DFT results

r2SCAN run on GaSc₃N₄ in C2/m finished: bulk modulus B0 = 214 GPa
PBE+D3 run on GeSSe in P3m1 finished: bulk modulus B0 = 35 GPa
PBEsol run on TiZrCa₂O₆ in P4/mmm, on the lattice of Pb2ZrTiO6 finished: bulk modulus B0 = 146 GPa
PET-OMat-S (machine-learned potential) run on MnPtNi2 in Pmmm finished: bulk modulus B0 = 163 GPa
PET-OMat-S (machine-learned potential) run on CdZnO2 in P-4m2 finished: bulk modulus B0 = 108 GPa
LDA run on 2H-MoTe₂ finished: bulk modulus B0 = 47 GPa [observed: bulk modulus 39.41 GPa (powder, synchrotron X-ray diffraction in a diamond anvil cell)]
PBE run on wurtzite GaP in P6₃mc finished: bulk modulus B0 = 77 GPa [observed: GaP (F-43m): bulk modulus 88.3 GPa]
PBEsol run on In3GaP4 in Pmm2 finished: bulk modulus B0 = 70 GPa
PBE run on rock-salt HfN in Fm-3m finished: bulk modulus B0 = 265 GPa [observed: bulk modulus 306 GPa (rock salt, from single-crystal elastic constants)]
r2SCAN run on HfO2 in P42/nmc finished: bulk modulus B0 = 203 GPa [observed: HfO2 (PbCl2 type, Pnma): bulk modulus 340 GPa]
PBE run on AlInPAs in Pmm2, on the lattice of InAlPSb finished: bulk modulus B0 = 36 GPa
SevenNet-0 (machine-learned potential) run on RuCoPtCu in P4mm finished: bulk modulus B0 = 221 GPa
PBE run on LuH₂ in Fm3̄m, on the lattice of LaH2 finished: bulk modulus B0 = 14 GPa
r2SCAN run on zinc-blende GeC in F-43m (remark: doubtful) finished: bulk modulus B0 = 187 GPa
MACE-MPA-0 (machine-learned potential) run on Pt5RuGe2Si in Pm finished: bulk modulus B0 = 173 GPa
MACE-MPA-0 (machine-learned potential) run on Al₅N₂P₂As in Cm finished: bulk modulus B0 = 106 GPa